Calculated properties

1. Gd2BeGe3 (space group Fmmm, #69): PBE+U largest spin moment on one atom 6.920 μB
2. AuV4O10 (space group C2/m, #12): r2SCAN meta-GGA largest spin moment on one atom 0.770 μB
3. Co4Ni4CN (space group P4/mmm, #123): HSE06 hybrid DFT largest spin moment on one atom 2.160 μB
4. GaNiCd2O5 (space group Ima2, #46): r2SCAN meta-GGA largest spin moment on one atom 1.090 μB
5. VS2, sheet, +3% biaxial strain in its plane: PBEsol+U largest spin moment on one atom 1.225 μB, energy relative to the unstrained cell 17.26 meV/atom, mean in-plane stress, positive in tension 2.669 N/m
6. CrAgRbF6 (space group Imma, #74): PBE+U largest spin moment on one atom 2.850 μB
7. VMgRbF6 (space group Imma, #74): PBE+U largest spin moment on one atom 1.900 μB
8. TaTi2HfO8 (space group Imm2, #44): HSE06 hybrid DFT largest spin moment on one atom 0.759 μB
9. Sr3CoIrO6 (space group C2/c): r2SCAN meta-GGA largest spin moment on one atom 2.710 μB; vs experimental value: Sr3CoIrO6 (R-3c): ordered moment 3.6 μB (for Co, 4 K, neutron powder diffraction)
10. LiLaMn2F8 (space group I422): r2SCAN meta-GGA largest spin moment on one atom 4.640 μB
11. NiCo2Rb3F9 (space group R-3m, #166): PBE+U largest spin moment on one atom 2.800 μB
12. MnCuLiO2 (space group Pnma, #62): r2SCAN meta-GGA largest spin moment on one atom 3.980 μB
13. Cu3SnO4 (space group P2/m, #10), at 1.5 GPa: HSE06 hybrid DFT largest spin moment on one atom 0.740 μB
14. Co2ThGe2 (space group P4/nmm, #129), spins ferromagnetic: r2SCAN meta-GGA (remark: doubtful) largest spin moment on one atom 0.853 μB
15. Rb2GdAgI6 (space group Fm-3m): PBE+U largest spin moment on one atom 6.870 μB
16. FeBiO3 (space group P4mm, #99), +4.5% biaxial strain in the (001) plane: rev-vdW-DF2 largest spin moment on one atom 3.676 μB, energy relative to the unstrained cell 27.68 meV/atom, mean in-plane stress, positive in tension 6.878 GPa; vs experimental value: unstrained FeBiO3 (perovskite, R3c): ordered moment 3.7 μB (for Fe, neutron diffraction)